Simulation summary

Calculations on Mg2SbAsO6 (Cmcm, no. 63) with LDA (remark: doubtful: it includes the strain energy of another functional's geometry) yield a formation energy from the elements of -2.24 eV/atom.
With rSCAN, we obtain for CdZnHg2STe3 (Amm2, no. 38) (remark: doubtful: it includes the strain energy of another functional's geometry) a formation energy from the elements of -0.39 eV/atom.
With PBEsol, we obtain for CaFeCoSiP (Imm2) a mean atomic volume of 14.1 Å3/atom.
With PBEsol+SOC, we obtain for Fe5Li (P4/mmm, no. 123) a net spin moment of 2.06 Bohr magnetons per atom.
Calculations on Sr2SeH2 (I4/mmm) (on the lattice of Sr2TeH2) with r2SCAN yield an ε(0) of 22.7.
Calculations on YScZnAg (P4mm, no. 99) with PBEsol yield a Debye temperature derived from elastic moduli of 278.9 K.
Calculations on HfZn (P4/mmm, no. 123) (on the lattice of TiZn) with optB88-vdW yield a computed electronic band gap of 0.00 eV.
Calculations on D03 Fe3Ga (+2.25% shear strain between [001] and [110]) with LDA yield a mean density of states in a window of roughly ±0.2 eV centred on E_F of 0.948 states/eV per atom, an average v_F of 2.284 10⁵ m/s, a spin polarization ratio near the Fermi energy of -42.41 % and a maximum site-projected spin moment of 2.405 μ_B. When unstrained Fe3Ga (Fm-3m) is measured, the ordered moment is 2.5 μB (for Fe).
Calculations on BiAlF6 (R-3, no. 148) with vdW-DF3-opt2 (remark: doubtful: it relaxed to a cell whose proportions differ from the given one's by over 8%; without LO-TO splitting) yield a highest-frequency Γ mode without LO–TO splitting of 568 cm^-1.
Calculations on C15 ZrCo2 (Fd-3m) (+0.8% uniaxial strain along [001]) with HSE06 yield a mean density of states in a window of roughly ±0.2 eV centred on E_F of 0.868 states/eV per atom.
With r2SCAN-L, we obtain for delafossite CuInO2 (R-3m) (+1% uniaxial strain along [0001]) a mean atomic volume of 13.9 Å3/atom. When unstrained CuInO2 (R-3m) is measured, the volume is 13.60 Å³/atom (diffraction).
With r2SCAN, we obtain for Ga3InAsSb2P (Pm) (remark: without LO-TO splitting) a highest-frequency Γ mode without LO–TO splitting of 343 cm^-1.
With HSE06, we obtain for CaZr2Pt2 (I4/mmm, no. 139) a computed electronic band gap of 0.00 eV.
With HISS, we obtain for In4AlSb5 (I-4m2, no. 119) (+0.75% shear strain between [110] and [001]) a computed electronic band gap of 1.06 eV.
With LDA, we obtain for PdAgN2 (R-3m, no. 166) (on the lattice of PdAgO2) a mean density of states in a window of roughly ±0.2 eV centred on E_F of 0.959 states/eV per atom and an average v_F of 2.310 10⁵ m/s.
Calculations on Ba2CuIn (Fm-3m, no. 225) with HSE06 yield a formation energy from the elements of -0.14 eV/atom.
With PBEsol, we obtain for BaRuAs (P4/nmm, no. 129) (+2% biaxial strain in the (001) plane) a mean atomic volume of 28.2 Å3/atom.
Calculations on Hf3Sb (Pm-3m, no. 221) with LDA yield a formation energy from the elements of -0.31 eV/atom.
Calculations on BeZn3Te4 (R3m, no. 160) with PBE0-1/3 yield a computed direct band gap of 3.770 eV.
With PET-OMat-S (machine-learned potential), we obtain for NbCo2 (Immm, no. 71) a mean atomic volume of 13.1 Å3/atom. Experimentally, NbCo2 (Fd-3m) has a volume of 12.95 Å³/atom (diffraction).
With PBEsol+DMFT, we obtain for BaMnSO (P2_1/m, no. 11) a largest local d moment surviving at long times in the paramagnet of 4.675 μ_B and a maximum short-time (τ = 0) d-shell moment of 4.709 μ_B.
Calculations on LiZrSe2 (P-3m1, no. 164) with LDA yield a mean atomic volume of 18.8 Å3/atom.
Calculations on CaAgSbO4 (I-4, no. 82) (on the lattice of CaAgAsO4) with PBEsol yield a nearest-neighbor distance averaged over all atoms of 1.983 Å and a Sb-site bond length averaged over the 4 nearest neighbours of 1.882 Å.
Calculations on Ta2WN3 (Cm, no. 8) with r2SCAN yield an electron-phonon coupling parameter of 0.704 and an electron MFP at 300 K of 4.048 nm.
With LDA, we obtain for Mg2C3 (C2/m) (-1.5% biaxial strain in the (100) plane) a lowest ω_opt(Γ) (< 0 if imaginary) of 246.4 cm^-1.
Calculations on AuCuIn2Se4 (I-4, no. 82) with PBEsol (remark: without LO-TO splitting) yield a highest-frequency Γ mode without LO–TO splitting of 209 cm^-1.
With SevenNet-0 (machine-learned potential), we obtain for KAcPH (P4/nmm, no. 129) (remark: without LO-TO splitting) a highest-frequency Γ mode without LO–TO splitting of 923 cm^-1.
Calculations on Ge3O4 (P21/c) (+1.5% uniaxial strain along [001], other dimensions held) with DD-RSH-CAM yield a computed electronic band gap of 3.78 eV.
Calculations on SnZrF6 (R-3) with G0W0+BSE yield a ground-state direct-exciton binding energy of 1.302 eV, a lowest optically allowed excitonic transition energy of 6.099 eV and an index of refraction at 589 nm (excitons included) of 1.547.
Calculations on Li2InGaTe4 (I-4) with LDA yield an effective mass of electrons of 0.20 mₑ.
Calculations on Cu2CdSiS2Te2 (C2, no. 5) with HSE06 yield a maximum phonon frequency at Γ (simulation cell) of 485.3 cm^-1.
Calculations on Ag2AlBTe3Se (P1) with LDA yield an effective mass of electrons of 0.12 mₑ.